DFT results

Ni7Zn (Fm-3m) | MACE-MPA-0 (machine-learned potential) | V/N: 11 Å^3/atom
RbLaSTe (R3m) | vdW-DF3-opt2 | V/N: 35 Å^3/atom
Zr2MgIn (Pmmm) | PET-OMAD-S (machine-learned potential) | V/N: 21 Å^3/atom
2H-molybdenum ditelluride (P6_3/mmc), +1% biaxial strain in the (0001) plane | rev-vdW-DF2 | V/N: 26 Å^3/atom; vs lab value: unstrained MoTe2 (P63/mmc): volume = 24.96 Å³/atom (diffraction)
Ti6Mn4FeRu (I4/mmm) | PBEsol | V/N: 13 Å^3/atom
ZrSbSe (Immm) | HSE06 | V/N: 23 Å^3/atom
TaZrN2 (Pmc2_1) | PBEsol | V/N: 14 Å^3/atom
NaRuF6 (R-3) | SevenNet-l3i5 (machine-learned potential) (remark: doubtful: it relaxed to a cell whose proportions differ from the given one's by over 8%) | V/N: 17 Å^3/atom
KBe4Sb3 (P4/mmm) | HSE06 | V/N: 22 Å^3/atom
BaScAgS2Se (Cmcm) | PBEsol | V/N: 23 Å^3/atom
BaNiRhP2 (I-4m2) | r²SCAN+rVV10 | V/N: 19 Å^3/atom
NBrCl (P-1), +1.6% biaxial strain in the (100) plane | HSE06+D3 | V/N: 30 Å^3/atom
Sn2SiGeO8 (I-4m2) | r²SCAN+D3(BJ)-ATM | V/N: 11 Å^3/atom
AlGaN2 (P3m1), 2 + 2 superlattice | PBEsol | V/N: 11 Å^3/atom
Rb2Sn2SbBi (Cm) | HSE06 | V/N: 40 Å^3/atom
Sn2S3Te (P-3m1) | r²SCAN+D3(BJ) | V/N: 26 Å^3/atom
MoSi2-type Cr2Al, +2% uniaxial strain along [100] | BEEF-vdW | V/N: 13 Å^3/atom
BeZn3S2Se2 (Pm) | r2SCAN | V/N: 20 Å^3/atom
HfNb2N (P4/nmm), +1% biaxial strain in the (001) plane | r2SCAN | V/N: 15 Å^3/atom
Ge3Si3C2 (Pmm2), at 3 GPa | GFN1-xTB (tight binding) | V/N: 17 Å^3/atom
CaPbCl4 (P4/mmm) | rSCAN | V/N: 26 Å^3/atom
magnesium indium selenide (I-42m), -0.8% biaxial strain in the (110) plane | HSE06 | V/N: 29 Å^3/atom
GaAlP2 (P-4m2), at 4.5 GPa | r2SCAN | V/N: 19 Å^3/atom
InAl4N5 (R-3m), at 8 GPa | PET-MAD-S 1.6+D3(BJ) (machine-learned potential) | V/N: 9 Å^3/atom